Calculated properties

We ran MACE-MPA-0 (machine-learned potential) on NiW$_4$MoTa$_6$ (Imm2) and found that its Hill-averaged shear modulus G$_H$ is 93.60 GPa, its VRH-averaged elastic modulus E is 251.8 GPa, its Poisson's ratio (Voigt–Reuss–Hill average) is 0.345, its aggregate compressional wave velocity V$_P$ is 4.916 km s⁻¹, its polycrystalline shear wave velocity is 2.391 km s⁻¹ and its Debye temperature derived from elastic moduli is 312.9 K.

When GaMo$_4$GeC$_2$ (P-6m2) is calculated with TM, the electronic DOS in a window of about ±0.2 eV centered on the Fermi energy is 0.534 states/eV per atom.

When GeF4 (I-43m) is measured, the volume is 16.50 Å³/atom (diffraction). We ran HSE06+D3 on germanium tetrafluoride (C2/c) (remark: doubtful: two programs disagree under rVV10) and found that its cell volume per atom is 15.7 Å^3/atom.

We ran HSE06 on ordered Ga$_{0.6}$Al$_{0.4}$P$_{0.8}$Sb$_{0.2}$ (Imm2) (+4.5% biaxial strain in the (001) plane) and found that its calculated bandgap energy is 1.33 eV.

We ran HSE06+D3 on GeBr$_3$ (R-3) and found that its calculated minimum direct band gap is 3.930 eV.

We ran rev-vdW-DF2 on Al$_3$Cu$_2$ (I4/mmm) and found that its cell volume per atom is 14.1 Å^3/atom.

We ran TASK on C8H12S4 (P-1) (at 1.5 GPa) (remark: doubtful) and found that its reciprocal of the direction-averaged inverse hole effective mass is 2.232 m0.

We ran r2SCAN on Ni$_4$PtPd$_2$Co (P4/mmm) and found that its electronic DOS in a window of about ±0.2 eV centered on the Fermi energy is 1.078 states/eV per atom, its spin polarization near the Fermi level is -69.71 %, its largest on-site spin moment is 2.159 μ_B and its orbital moment of the most magnetic element is 0.069 μ_B.

We ran HSE06 on RhRbCs$_3$O$_4$ (Cm) (+3.6% shear strain between [010] and [100]) and found that its calculated bandgap energy is 2.39 eV.

We ran r2SCAN on Ni$_5$Nb$_3$Ti$_2$ (P4/mmm) and found that its density ρ is 8.030 g/cm³, its average nearest-neighbour interatomic distance is 2.573 angstrom, its cell parameter a is 2.866 angstrom, its c-axis length is 16.82 angstrom and its average Ni-site bond length (14 nearest neighbors) is 2.807 angstrom.

In the lab, LiH4PCO3 (P21/c) shows a volume of 9.95 Å³/atom (85 K, diffraction). When LiH$_4$PCO$_3$ (P2$_1$/c) is calculated with rVV10, the cell volume per atom is 9.8 Å^3/atom.

When strontium pyrotantalate (Cmc2$_1$) (+1.5% uniaxial strain along [010]) is calculated with TASK, the average electron effective mass is 0.78 m0.